Calculated properties

Formula	Space group	Case	experimental value	Method	Average volume per atom [A^3/atom]
Li2ZnSnSe4	I-4	+1% biaxial strain in the (001) plane	unstrained Li2ZnSnSe4 (Pc): volume = 24.45 Å³/atom (296 K, diffraction)	PET-MAD-S 1.6 (machine-learned potential)	25.0
K₃Ta₂NbO₉	No. 123	+2% biaxial strain in the (110) plane	-	PBEsol	13.0
Mg₃NH₃	No. 221	-	-	PET-MAD-S 1.6 (machine-learned potential)	10.4
cubic potassium hexabromostannate(IV)	-	-	-	PET-OMAD-S (machine-learned potential)	32.4
W2S3Se	P3m1	-0.5% biaxial strain in the (0001) plane	-	GFN1-xTB (tight binding)	17.3
hexagonal zinc telluride	No. 186	-	volume = 27.59 Å³/atom (diffraction)	PET-MAD-S 1.6 (machine-learned potential)	28.5
Ca₂CdGe	No. 69	-	-	SevenNet-l3i5 (machine-learned potential)	25.9
TaNbCN	No. 25	+1% uniaxial strain along [010]	-	PET-OMat-S (machine-learned potential)	11.4
Hf₂N₂O	No. 15	-	-	r2SCAN	12.4
B31 nickel monosilicide	-	-1.6% biaxial strain in the (001) plane	unstrained NiSi (Pnma): volume = 12.15 Å³/atom (diffraction)	PBEsol	11.6
ordered MoSe₁.₂₅S₀.₇₅	No. 8	+0.5% uniaxial strain along [010]	-	GFN1-xTB (tight binding)	19.3
anti-CdI2-type dititanium monoxide	-	-	-	GFN1-xTB (tight binding)	12.5